First-principles data

monoclinic LaWO4 (C2/c) (-1% biaxial strain parallel to (010)) was studied in DFT (r2SCAN), where its volume equals 13.5 Å³/atom.
hexagonal ordered Cu5Al0.5In0.5 (P-62m) (-1% biaxial strain parallel to (0001)) was studied in DFT-PBEsol, where its volume equals 12.2 Å³/atom.
monoclinic In3Al2Sb3As2 (Cm) (+2% biaxial strain parallel to (001)) was studied in hybrid DFT (HSE06), where its volume equals 30.4 Å³/atom.
Within DFT-PBEsol, monoclinic Nb2IrAl5 (C2/m) is found to have a volume of 15.7 Å³/atom.
Within DFT-PBEsol, triclinic Mg4Cd4Te3SSe4 (P1) is found to have a volume of 23.1 Å³/atom.
Within DFT-PBEsol, tetragonal La3Pd2 (I4/mmm) is found to have a volume of 25.3 Å³/atom.
Within PET-OMat-S (machine-learned potential), TiRu6Al (Pmm2) is found to have a volume of 14.1 Å³/atom.
In the lab, C34H44 (P-1) shows a volume of 8.63 Å³/atom (223 K, diffraction). Within r²SCAN+rVV10, C34H44 (P-1) (remark: doubtful: the cell isn't fully relaxed) is found to have a volume of 8.1 Å³/atom.